Computed values

As measured, unstrained O3RuSr (orthorhombic perovskite, Pnma) has a saturation moment per atom of 0.32 μB (single crystal, magnetization).
Q: What does DFT (PBE) give for O₃RuSr in I4/mcm, no. 140 (+3% strain along the [001] axis, no transverse cell relaxation)?
A: The total magnetic moment per atom is 0.40 μB/atom.

Q: What does DFT-LDA give for WMo3N4 in P-6m2 (+3% uniaxial strain along [1-100])?
A: The calculated bandgap is 0.00 eV.

Q: What does DFT (PBEsol) give for MoTaN2 in P63/mmc?
A: The average volume per atom is 10.2 Å³ per atom.

Task: estimate the PBE+D3(BJ) result for ZrPtSe4 in P2/c (+1% biaxial strain in the (100) plane).
Answer: calculated lowest direct band-gap energy E_dir 0.371 eV

Task: estimate the DFT (PBEsol) result for Li4YNbN4 in P2/m.
Answer: average volume per atom 10.1 Å³ per atom

Q: What does MACE-MPA-0 (machine-learned potential) give for Al₄As₅Ga₂P in P3m1, no. 156 (strained +3.6% in shear between [0001] and [11̄00])?
A: The total energy per atom referenced to zero strain is 2.661 meV atom⁻¹ and the τ is 1.026 GPa.

Experiment gives unstrained CoO (rock salt, Fm-3m) an ordered moment of 3.8 μB (for Co).
Q: What does LDA+U give for CoO in I4̄m2, no. 119 (strained +3.6% in shear between [110] and [001])?
A: The largest local magnetic moment (spin contribution) is 2.562 Bohr magnetons.

Q: What does MACE-MPA-0 (machine-learned potential) give for O₂Sc₂Te in I4/mmm, no. 139?
A: The average volume per atom is 16.3 Å³ per atom.

In experiments on Mo0.25W0.75S2 (alloy, P63/mmc), the optical gap is 1.9 eV (1 layer, reflectance contrast at room temperature).
Q: What does GFN1-xTB (tight binding) give for MoS₈W₃ in Imm2, no. 44 (uniaxial strain ∥ [100]: -1%)?
A: The calculated bandgap is 1.80 eV.

Q: What does PET-OMat-S (machine-learned potential) give for Al₂As₅BGaTl in R3m, no. 160?
A: The G_VRH is 31.14 GPa, the Young's modulus (Voigt–Reuss–Hill average) is 80.17 GPa, the elastic stiffness c11 is 101.6 GPa, the elastic stiffness c12 is 38.77 GPa, the elastic stiffness c13 is 38.18 GPa and the elastic stiffness c33 is 136.3 GPa.

As measured, Bi (R-3m) at ambient pressure has a density of 9750 kg/m³ (at STP).
Task: estimate the DFT (PBEsol) result for Bi in P4/nmm, no. 129 (under 1.5 GPa pressure) (remark: doubtful: the cell may not be fully relaxed).
Answer: cell length a 4.491 Å, c lattice constant 3.209 Å, density ρ 10.73 g/cc, maximum distance from Bi to its first-shell neighbors 3.209 Å and relative change in volume ΔV/V_0 -2.756 %

Q: What does DFT (PBEsol) give for CaF₂Na₂O in P4/mmm, no. 123 (under biaxial strain of -0.5% in the (001) plane)?
A: The cell length a is 4.624 Å, the c lattice constant is 4.563 Å, the density ρ is 2.384 g/cc, the nearest-neighbor distance averaged over all atoms is 2.281 Å, the shortest O nearest-neighbour distance is 2.281 Å and the maximum distance from O to its first-shell neighbors is 2.312 Å.

Task: estimate the DFT-LDA result for S₄SnTi in P3̄m1, no. 164 (under biaxial strain of +1.6% in the (0001) plane) (remark: without LO-TO splitting).
Answer: highest Γ-point phonon frequency 365 cm⁻¹

Measurements on O7Si2Y2 (C2/m) find a = 6.875, b = 8.97, c = 4.721 Å (powder diffraction, on the paper's own axes). Measurements on unstrained O7Si2Y2 (β, C2/m) find a density of 4.02 g/cm³ (theoretical (X-ray) density).
Task: estimate the DFT (PBE) result for beta-O₇Si₂Y₂ (uniaxial strain ∥ [001]: +1%).
Answer: cell length a 6.903 Å, unit-cell parameter b 9.028 Å, c lattice constant 4.828 Å, density ρ 3.904 g/cc, nearest-neighbor distance averaged over all atoms 1.756 Å and shortest Si nearest-neighbour distance 1.640 Å

Task: estimate the r2SCAN+rVV10 result for In₂Pb₂Se₅ in P3̄m1, no. 164.
Answer: average volume per atom 27.0 Å³ per atom

Task: estimate the WC result for GeSi₃Ti₄ in P2/m, no. 10.
Answer: near-Fermi-level density of states (DOS, window half-width ≈ 0.2 eV) 0.537 states/eV per atom

Q: What does DFT-LDA give for BiCsO₈Re₂ in P3̄m1, no. 164 (under biaxial strain of +3% in the (0001) plane)?
A: The near-Fermi-level density of states (DOS, window half-width ≈ 0.4 eV) is 0.488 states/eV per atom.

Q: What does r2SCAN meta-GGA give for Hf₂MgO₆Zn in Pmc2₁, no. 26 (remark: doubtful: it includes the strain energy of another functional's geometry)?
A: The E_f is -3.19 eV/atom.

Q: What does r2SCAN meta-GGA give for Ge₂Si₂TaTi in F222, no. 22 (uniaxial strain ∥ [100]: -1.5%)?
A: The near-Fermi-level density of states (DOS, window half-width ≈ 0.2 eV) is 0.263 states/eV per atom, the total energy per atom referenced to zero strain is 3.508 meV atom⁻¹ and the axial stress under uniaxial loading (tensile positive) is -4.937 GPa.

Q: What does r2SCAN+rVV10 give for B₃GaN₃P in Cm, no. 8?
A: The calculated lowest direct band-gap energy E_dir is 1.543 eV.

Q: What does PET-OMat-S (machine-learned potential) give for EuSi₆ in Cmcm, no. 63?
A: The E_f is -0.10 eV/atom.

Q: What does GFN1-xTB (tight binding) give for ZB AsGa (uniaxial strain ∥ [111]: -1.5%)?
A: The lowest zone-centre optic mode frequency (negative when imaginary) is 213.7 cm⁻¹.

Q: What does rev-vdW-DF2 give for Ge4S2SeTe in Pm?
A: The effective mass of electrons is 0.30 m0.

Task: estimate the MACE-MPA-0 (machine-learned potential) result for O3-NaCrO2 in R-3m (remark: not the ground state).
Answer: lowest zone-centre optic mode frequency (negative when imaginary) 172.3 cm⁻¹